{"compound": "tetragonal Cs₂KOBr", "space_group": "P4/mmm, no. 123", "method": "vdW-DF3-opt1", "volume [Å³ per atom]": 33.5}
{"compound": "tetragonal BaYNO", "space_group": "P4/mmm, no. 123", "method": "DFT-LDA", "volume [Å³ per atom]": 17.3}
{"compound": "orthorhombic TiRuAl", "space_group": "Cmcm, no. 63", "method": "MACE-MPA-0 (machine-learned potential)", "volume [Å³ per atom]": 15.3}
{"compound": "rhombohedral ScSnSbTe₄", "space_group": "R3m, no. 160", "system": "uniaxial strain ε = -1% along [0001]", "method": "rVV10", "volume [Å³ per atom]": 32.5}
{"compound": "monoclinic Pb₆SSe₅", "space_group": "C2/m, no. 12", "system": "+1% biaxial strain parallel to (100)", "method": "HISS", "volume [Å³ per atom]": 28.9}
{"compound": "monoclinic SrH₄O₂BrCl", "space_group": "Cm, no. 8", "method": "r2SCAN meta-GGA", "volume [Å³ per atom]": 18.1}
{"compound": "hexagonal TiAs", "space_group": "P6₃/mmc, no. 194", "system": "uniaxial strain ε = +4.5% along [112̄0]", "method": "r2SCAN meta-GGA", "volume [Å³ per atom]": 17.6}
{"compound": "orthorhombic MgMnAl", "space_group": "Pmmm, no. 47", "method": "DFT (PBEsol)", "volume [Å³ per atom]": 18.1}
{"compound": "tetragonal Sr₂SiO₄", "space_group": "I4/mmm, no. 139", "method": "rMS-RPBEl", "volume [Å³ per atom]": 12.5}
{"compound": "rutile SnO2", "space_group": "P42/mnm", "system": "+1.2% biaxial strain in the (110) plane", "measured": "unstrained SnO2 (P42/mnm): volume 11.91 Å³/atom (diffraction)", "method": "DFT (PBEsol)", "volume [Å³ per atom]": 12.5}
{"compound": "orthorhombic PtPd₂", "space_group": "Cmcm, no. 63", "method": "HSE03", "remark": "doubtful: it relaxed to a cell whose proportions differ from the given one's by over 8%", "volume [Å³ per atom]": 15.0}
{"compound": "trigonal BaLa₂Se₃", "space_group": "P3̄m1, no. 164", "method": "HSE06 hybrid DFT", "volume [Å³ per atom]": 30.4}
{"compound": "cubic Fe₂Pd", "space_group": "Fd3̄m, no. 227", "method": "DFT (PBEsol)", "volume [Å³ per atom]": 12.3}
{"compound": "cubic Hf₂IrCu", "space_group": "Fm3̄m, no. 225", "method": "HSE06 hybrid DFT", "volume [Å³ per atom]": 17.3}
{"compound": "tetragonal MgIn₂SiN₄", "space_group": "I4̄2m, no. 121", "method": "MACE-MPA-0 (machine-learned potential)", "volume [Å³ per atom]": 13.2}
{"compound": "rhombohedral Na₄ZnAs₂", "space_group": "R3̄m, no. 166", "system": "-1.6% biaxial strain parallel to (0001)", "method": "DFT (PBEsol)", "volume [Å³ per atom]": 25.8}
{"compound": "monoclinic In₂SnI₄", "space_group": "C2/m, no. 12", "system": "pressure: 1.5 GPa", "method": "HSE06 hybrid DFT", "volume [Å³ per atom]": 37.3}
{"compound": "cubic Au", "space_group": "Fm3̄m, no. 225", "system": "uniaxial strain ε = +3% along [001]", "measured": "unstrained Au (Fm-3m): volume 16.96 Å³/atom (diffraction)", "method": "WC", "volume [Å³ per atom]": 17.2}
{"compound": "orthorhombic Co₃In₂B₂", "space_group": "Cmmm, no. 65", "method": "PET-OMat-S (machine-learned potential)", "volume [Å³ per atom]": 11.9}
{"compound": "monoclinic PS", "space_group": "C2/c, no. 15", "measured": "volume 23.57 Å³/atom (diffraction)", "method": "HSE06+D3", "volume [Å³ per atom]": 24.8}
{"compound": "rhombohedral ordered Si₀.₅Ge₀.₂₅Sn₀.₂₅", "space_group": "R3̄m, no. 166", "method": "HISS", "volume [Å³ per atom]": 23.8}
{"compound": "cubic MgZrIrIn", "space_group": "F4̄3m, no. 216", "method": "HSE06 hybrid DFT", "volume [Å³ per atom]": 17.8}
{"compound": "trigonal ordered TiS₀.₂₅Te₁.₇₅", "space_group": "P3m1, no. 156", "method": "BEEF-vdW", "volume [Å³ per atom]": 28.2}
{"compound": "tetragonal ordered ZnSe₀.₂₅S₀.₅Te₀.₂₅", "space_group": "I4̄, no. 82", "system": "-2% biaxial strain parallel to (100)", "method": "PET-MAD-S 1.6 (machine-learned potential)", "volume [Å³ per atom]": 22.0}
{"compound": "CaAu2Sn2", "space_group": "I4/mmm", "method": "r2SCAN+rVV10", "volume [Å³ per atom]": 24.3}
{"compound": "BaMn2PbGe", "space_group": "Cmcm", "method": "HSE06 hybrid DFT", "remark": "not the ground state; doubtful", "volume [Å³ per atom]": 26.2}
{"compound": "rhombohedral KCoS₂", "space_group": "R3m, no. 160", "method": "DFT (PBEsol)", "volume [Å³ per atom]": 17.7}
{"compound": "tetragonal MgY₃GaSi", "space_group": "I4/mmm, no. 139", "method": "PET-OMAD-S (machine-learned potential)", "volume [Å³ per atom]": 23.0}
{"compound": "PtPdAgZn", "space_group": "Pmmm", "method": "DFT (PBEsol)", "volume [Å³ per atom]": 14.8}
{"compound": "hexagonal HfAg₂", "space_group": "P6/mmm, no. 191", "method": "PET-MAD-S 1.6 (machine-learned potential)", "volume [Å³ per atom]": 18.5}
{"compound": "Y4CNS2", "space_group": "P2/m", "method": "DFT-LDA", "volume [Å³ per atom]": 17.3}
{"compound": "Nb4N5", "space_group": "I4/m", "system": "-0.75% uniaxial strain along [100]", "measured": "unstrained Nb4N5 (I4/m): volume 11.28 Å³/atom (diffraction)", "method": "HSEsol", "volume [Å³ per atom]": 10.8}